DFT results

With GGA-PBEsol, we obtain for Nb₂VMoO₆ (R3, no. 146) a density of states within about 0.4 eV of the Fermi level of 0.458 states/eV per atom, a spin polarisation near the Fermi level of -16.71 % and a largest spin moment on one atom of 1.539 μB.
With GGA-PBE, we obtain for a Ge₂BiSbTe₅(010) slab (Cm, no. 8) (slab thickness = 9.2 Å) a surface energy of 0.2 J/m².
With rev-vdW-DF2, we obtain for a two-dimensional crystal of GeBi₂Te₄ (R3m, no. 160) (layer count 1) (remark: doubtful) an electron affinity of 5.0 eV.
Calculations on Cd substituting for Ga in Ti2GaAs3 (P-6m2) (1 in 4) with GGA-PBEsol yield a density of states within about 0.4 eV of the Fermi level of 0.521 states/eV per atom.
With PBE+D3(BJ), we obtain for the neutral O vacancy (V_O) (3-fold site) in InAlO₃ (P6₃/mmc, no. 194) (30-atom cell, μi = μi(pure element)) (remark: doubtful: it includes the strain energy of another functional's geometry) a formation energy of 6.4 eV.
Calculations on I substituting for Se (site 1 of 3) in Bi2TeSe (P3m1) (1 in 9) with r²SCAN+D4 (remark: doubtful: it includes the strain energy of another functional's geometry) yield a substitution energy of 0.4 eV.
Calculations on a TaNbN₂(101̄0) slab (P3̄m1, no. 164) (slab thickness = 5.0 Å) with GGA-PBEsol yield a work function of 4.4 eV.
Calculations on ZrGeTe₄ (Cmc2₁, no. 36) with GGA-PBE yield a calculated band gap of 0.2 eV. In experiments on it, the band gap is 0.5 eV (photoresponse onset).
With PET-OMAD-S (machine-learned potential), we obtain for MoSn₂ (P6₂22, no. 180) a formation energy of 0.1 eV per atom.
With GGA-PBEsol, we obtain for the neutral N vacancy (V_N) (site 2 of 8) in SnGe₃Si₂N₈ (Pm, no. 6) (28 atoms per supercell) a mean outward shift of the defect site's first shell of neighbours of -0.104 Å and a largest shift of a host atom of 0.536 Å.
Calculations on an ilmenite NaSbO₃(101̄1) slab (R3̄, no. 148) (slab thickness = 9.0 Å) with PBE0@PBE yield a calculated band gap of 4.3 eV. When bulk NaSbO3 (ilmenite, R-3) is measured, the band gap is 3.6 eV.
With GGA-PBEsol, we obtain for a vacancy-ordered double perovskite Cs₂ZrI₆(111) slab (slab thickness = 13.3 Å) an electron affinity of 3.8 eV.